With MACE-MPA-0 (machine-learned potential), we obtain for neutral Mo_{Se} in a sheet of MoSeTe (36-atom cell, chemical potentials of the pure elements) an E_form of 3.73 eV.
With r2SCAN+rVV10, we obtain for TiZrO4 (P2_1, No. 4) a calculated minimum direct band gap of 3.010 eV. Experiment gives TiZrO4 (alloy, Pbcn) a band gap of 3.65 eV (diffuse reflectance at room temperature).